compound & symmetry & system & method & result & measured \\
\hline
macedonite (PbTiO$_{3}$) & - & external pressure of 10 GPa & GGA-PBEsol & a-axis length 3.850 Å; unit-cell parameter c 3.905 Å; volumetric mass density 8.697 g cm⁻³; mean NN distance 2.019 Å; shortest Pb–neighbor distance in the first coordination shell 2.575 Å; first-shell Pb bond distance (max.) 2.729 Å & PbTiO3 (P4mm) at ambient pressure: density 7.9 g/cm³ (single crystal); PbTiO3 (P4mm) at ambient pressure: a = 3.9, c = 4.151 Å (diffraction) \\
Mg4Ag4Bi3Sb & P-43m & - & PET-OMAD-S (machine-learned potential) & B$_{0}$ 56 GPa & - \\